NaCl-type BiSc, +0.5% uniaxial strain along [111] by PBEsol → volume 26.2 Å³/atom
Rh4Ti3Al intermetallic in Im-3m, no. 229 by MACE-MPA-0 (machine-learned potential) → volume 14.6 Å³/atom
chromium manganese telluride (CrMn2Te3) in C2/m, no. 12 by PBEsol → volume 21.0 Å³/atom
rutile O2Pd, at 4 GPa by CHGNet 0.3.0 (machine-learned potential) → volume 10.9 Å³/atom
Ge7Sn in P3m1, no. 156, +3% biaxial strain in the (0001) plane by PET-OMAD-S (machine-learned potential) → volume 25.3 Å³/atom
IrPtSi2 in Pmn21 by PBE → volume 14.9 Å³/atom
14H-CSi in P3m1, no. 156, -1.6% uniaxial strain along [1-100] by PET-OMat-S (machine-learned potential) → volume 10.4 Å³/atom; vs expt.: unstrained CSi (P3m1): volume = 10.35 Å³/atom (diffraction)
GeN4Si2 in Cc, no. 9 by GFN1-xTB (tight binding) → volume 10.9 Å³/atom
VCo2Au in P63mc by PBE → volume 14.4 Å³/atom
cadmium tin selenide (Cd4SnSe5) in I4/mmm, no. 139 by PET-OMat-S (machine-learned potential) → volume 24.5 Å³/atom
Cu3In2AlO6 in C2/m, +3% biaxial strain in the (001) plane by SevenNet-0 (machine-learned potential) → volume 13.3 Å³/atom
LaTaO4 in I-4m2, -0.5% uniaxial strain along [110] by PET-MAD-S 1.6 (machine-learned potential) → volume 16.1 Å³/atom; vs expt.: unstrained LaTaO4 (Cmc21): volume = 13.70 Å³/atom (diffraction)
HfZrTiN3 in P3m1, -0.5% uniaxial strain along [0001] by PBE → volume 11.2 Å³/atom
hafnium tin nitride (Hf3Sn3N8) in R-3m, no. 166, +2% biaxial strain in the (11-20) plane by PET-MAD-S 1.6 (machine-learned potential) → volume 13.5 Å³/atom
CGeSiSn in Pmn2_1, no. 31 by MACE-MPA-0 (machine-learned potential) → volume 18.8 Å³/atom
beta′-AgZn, +1.5% uniaxial strain along [110] by PBE (remark: doubtful: the k-mesh, or the interpolation on it, may be too coarse) → volume 16.2 Å³/atom; vs expt.: unstrained AgZn (Pm-3m): volume = 15.72 Å³/atom (diffraction)
Pb5Ge7 in P3 by PET-OMAD-S (machine-learned potential) → volume 30.0 Å³/atom
barium strontium titanium oxide (Ba2SrTi3O9) in Cmmm, no. 65, -3.6% uniaxial strain along [010] by MACE-MPA-0+D3(BJ) (machine-learned potential) → volume 12.4 Å³/atom
hafnium titanium germanide (HfTiGe2) in Pmma, no. 51 by PET-MAD-S 1.6 (machine-learned potential) → volume 17.2 Å³/atom
magnesium zinc oxide (MgZn2O3) in Cm, no. 8, -0.8% biaxial strain in the (001) plane by rigid-ion Morse (force field) → volume 11.7 Å³/atom
ZrFe2C in Fm-3m by PBEsol → volume 10.9 Å³/atom
FeNiC2O6 in R-3 by MACE-MPA-0 (machine-learned potential) (remark: not the ground state) → volume 9.7 Å³/atom
cobalt selenide (CoSe) in P6_3/mmc, no. 194 by PBEsol → volume 14.0 Å³/atom; vs expt.: volume = 15.12 Å³/atom (diffraction)
cesium lead tin iodide (Cs2PbSnI6) in P4/mmm, no. 123 by PBE → volume 51.4 Å³/atom